Cs2CrI4 (#14) | r2SCAN+rVV10 | ρ: 4.27 g/cc | E_compound − E_competing phases: 68 meV/atom | cohesion energy: 2.82 eV per atom
Li2In2SiTe6 (Cc) | r2SCANh | V/N: 32.9 Å3/atom
magnesium dimolybdate (MgMo2O7) (#148) | r2SCAN+U | V/N: 19.1 Å3/atom; vs measured: MgMo2O7 (P21/c): volume 15.68 Å³/atom (diffraction)
TlTh2Te6 (#71) | r2SCAN+rVV10 | E_f: -1.09 eV per atom
RbAuBr4 (P21/c) | r2SCAN+rVV10 | magnetic moment: 0.00 μ_B/atom
Ti3TaNb3Mo (R3m) | r2SCAN+rVV10 | ρ: 8.50 g/cc | cohesion energy: 6.13 eV per atom | total density of states (TDOS) at E_F: 1.53 per eV per atom
La2Cu2O5 (#55), double counting: following, kelvin: 600 | PBEsol+DMFT at 600 K, paramagnetic | largest screened local moment along one axis from paramagnetic DMFT: 0.8 Bohr magnetons | maximum instantaneous local moment along a single axis (DMFT): 0.92 Bohr magnetons
VOs (#221) | r²SCAN | E_f: -0.32 eV per atom
YSc5Al2 (#38) | GGA-PBE | E_f: -0.24 eV per atom
PbSn2F6 (#2) | r2SCAN+rVV10 | ρ: 6.04 g/cc | cohesion energy: 4.18 eV per atom
CN2S2Cl (#65) | r2SCAN+D4 | E_f: 0.27 eV per atom
Cs2PbSnTe4 (I-42m) | r2SCAN+rVV10 | V/N: 40.8 Å3/atom
LiCaAlN2 (#14) | GW (G0W0@r2SCAN) | calculated E_gap: 4.76 eV
Li2NpSi2 (#139) | GGA-PBE | maximum local magnetic moment: 3.55 Bohr magnetons | spontaneous magnetization: 0.53 T | absolute value of the spin polarization at E_F: 63 % | energy gain of the FM state over the most stable alternative spin configuration: 3 meV per magnetic atom
Ca2AlCl7 (#5) | HSE | calculated E_gap: 6.21 eV
Ca2FeO3Cl (#129) | r²SCAN | magnetic moment: 0.00 μ_B/atom